Simulation summary

When Hg3Se2Br2 in C2/m is calculated with PBE0, the formation enthalpy is -0.49 eV/atom.

We ran r²SCAN on K3Cu3Th2S7 in Cmcm, orthorhombic and found that its formation enthalpy is -1.54 eV/atom.

When defect chalcopyrite CdIn2Te4 in I-4 is calculated with BEEF-vdW, the formation enthalpy is -0.38 eV/atom.

We ran BLYP on cobalt gallate in Imma, orthorhombic and found that its formation enthalpy is -1.52 eV/atom.

When barium zinc pyrophosphate in P-1, triclinic is calculated with RPBE, the formation enthalpy is -2.24 eV/atom.

We ran PBE on Th7Rh3 in P63mc and found that its formation enthalpy is -0.58 eV/atom. In experiments on it, the formation enthalpy is -757.3 kJ/mol (hexagonal, 298 K).

When zinc aluminate spinel in Fd-3m, cubic is calculated with vdW-DF3-opt2, the formation enthalpy is -2.84 eV/atom. As measured, it has a formation enthalpy of -493.6 kcal/mol (gahnite, 298 K).

We ran PBE on BaSm2ZnO5 in Pnma, orthorhombic and found that its formation enthalpy is -2.79 eV/atom.

When Pt2Al3 in P-3m1 is calculated with PBE+D3, the formation enthalpy is -0.96 eV/atom. Experimentally, it has a formation enthalpy of -475 kJ/mol (quoted from the de Boer and Pretorius compilations).

We ran PBE on indium(III) bromide in C2/m, monoclinic and found that its formation enthalpy is -0.84 eV/atom. In the lab, it shows a formation enthalpy of -429 kJ/mol, or -1.11 eV/atom (298 K).

When tetragonal triuranium silicide is calculated with revPBE, the formation enthalpy is -0.25 eV/atom. In the lab, it shows a formation enthalpy of -100 kJ/mol (fluorine bomb calorimetry).

When β-sodium ferrite is calculated with PBE0, the formation enthalpy is -1.81 eV/atom. When NaFeO2 (Pna21) is measured, the formation enthalpy is -698.3 kJ/mol (orthorhombic, 298 K).

We ran RPBE on yttrium hexaboride in Pm-3m, cubic and found that its formation enthalpy is -0.40 eV/atom.

We ran PBE0 on CeSn3 in Pm-3m, cubic and found that its formation enthalpy is -0.58 eV/atom. Experiment gives it a formation enthalpy of -234 kJ/mol (give or take 0.021, by direct calorimetry).

When rutile titania is calculated with r2SCAN+D4, the formation enthalpy is -3.37 eV/atom. Measurements on TiO2 (P42/mnm) find a formation enthalpy of -945 kJ/mol, or -3.26 eV/atom (rutile, 298 K).

When europium oxysulfate in C2/c, monoclinic is calculated with LAK, the formation enthalpy is -2.55 eV/atom.

We ran r2SCAN+D3 on BaEr2ZnO5 in Pnma, orthorhombic and found that its formation enthalpy is -3.27 eV/atom.

When zinc disulfide in Pa-3, cubic is calculated with PBE, the formation enthalpy is -0.37 eV/atom.

When phenakite-type lithium tetrafluoroberyllate is calculated with rev-vdW-DF2, the formation enthalpy is -3.23 eV/atom. In experiments on it, the formation enthalpy is -2272.7 kJ/mol, or -3.365 eV/atom (hexagonal, 298 K).

We ran HSE06+D3 on Pd2ZrIn in Fm-3m, cubic and found that its formation enthalpy is -0.90 eV/atom.

We ran PBE0 on rock-salt magnesium sulphide and found that its formation enthalpy is -1.60 eV/atom. Experiment gives it a formation enthalpy of -348 kJ/mol (niningerite, 298.15 K).

We ran LAK on FeSO4 in Pnma and found that its formation enthalpy is -1.55 eV/atom. Experimentally, FeSO4 (Cmcm) has a formation enthalpy of -932 kJ/mol (powder, 298.15 K, enthalpy of solution).

When ThRh3 in Pm-3m is calculated with HSE06, the formation enthalpy is -0.91 eV/atom. When it is measured, the formation enthalpy is -0.8335 eV/atom (cubic, 298 K).

We ran r2SCAN+D4 on Bi7O5F11 in C2 and found that its formation enthalpy is -2.24 eV/atom.